First-principles data

Task: estimate the MS-PBEl result for BiOI (C2/m) (remark: doubtful: it includes the strain energy of another functional's geometry).
Answer: formation energy per atom -0.8 eV/atom

Task: estimate the RS-DDH result for RbAu (Fm-3m) (lattice parameters set to CsAu values).
Answer: computed E_g^dir 3.752 eV

Q: What does LDA give for C3S2 (Cmce) (under 2 GPa)?
A: The atomic volume is 16 Å³ per atom.

Task: estimate the MACE-MPA-0 (machine-learned potential) result for TiAg2 (Cmcm) (remark: not the ground state).
Answer: formation energy per atom 0.1 eV/atom

Q: What does r²SCAN+rVV10 give for Zr2SnSe3Te3 (P3m1) (on the lattice of Zr2TiSe3Te3) (remark: without LO-TO splitting)?
A: The ω_max(Γ) is 257 cm^-1.

Q: What does SevenNet-l3i5 (machine-learned potential) give for V2Si (I4/mcm)?
A: The compression modulus is 198 GPa.

Q: What does r2SCAN give for ZrMo2N (P4/nmm) (lattice parameters set to ZrNb2N values)?
A: The average nearest-neighbor distance is 2.394 angstrom and the average distance from the Mo site to the atoms in its nearest-neighbour shell is 2.765 angstrom.

In experiments on SiO2 (amorphous), the shear modulus is 30 GPa (quartz fiber). In experiments on SiO2 (amorphous, fused quartz), the Young's modulus is 73 GPa.
Task: estimate the r2SCAN result for SiO2 (I4_1/amd).
Answer: Voigt–Reuss–Hill shear modulus 167.8 GPa, E_VRH 412.4 GPa, c11 522.2 GPa, c12 128.3 GPa and c13 154.1 GPa

Task: estimate the HSE06 result for LaFeGe3 (I4mm) (biaxially strained by -1.5% in the (001) plane).
Answer: computed E_gap 0.0 eV

Task: estimate the PBEsol result for NaTbO2 (I4_1/amd) (biaxially strained by -0.5% in the (001) plane).
Answer: max. atomic spin moment m_s 5.817 Bohr magnetons, strain-induced change in total energy 0.495 meV/atom and avg. in-plane stress (+ = tension) -1.187 GPa

Task: estimate the r2SCAN result for Ga5NSb4 (Cm).
Answer: mean N-site bond distance (CN = 4) 2.114 angstrom

Experiment gives unstrained SiS2 (I-42d) a volume of 21.34 Å³/atom (diffraction).
Q: What does rev-vdW-DF2 give for CdI2-type SiS2 (under uniaxial strain of +0.5% in the [11-20] direction)?
A: The atomic volume is 18 Å³ per atom.

Task: estimate the PET-OMat-S (machine-learned potential) result for W8NbMo (P-1).
Answer: compression modulus 276 GPa

Q: What does r2SCAN give for CuNi2InSb (P3m1)?
A: The average DOS within approximately ±0.2 eV of the Fermi level is 0.343 states/eV per atom, the intraband plasma frequency ω_p (isotropic average) is 5.064 eV, the intraband plasma energy for polarisation parallel to the basal plane is 5.683 eV, the Drude plasma frequency for light polarized along c is 3.513 eV, the direction-averaged resistivity scaling figure of merit (ρ_0λ) is 13.39 10⁻¹⁶ Ω m² and the in-plane ρ_0 × λ (⊥ c) is 11.12 10⁻¹⁶ Ω m².

Q: What does DD-PBE0 give for Na2Hf2O5 (C2/m) (+1.5% uniaxial strain along [100])?
A: The computed E_gap is 6.7 eV.

Task: estimate the TASK result for ordered Ga0.5Al0.5N (R-3m).
Answer: computed E_gap 3.5 eV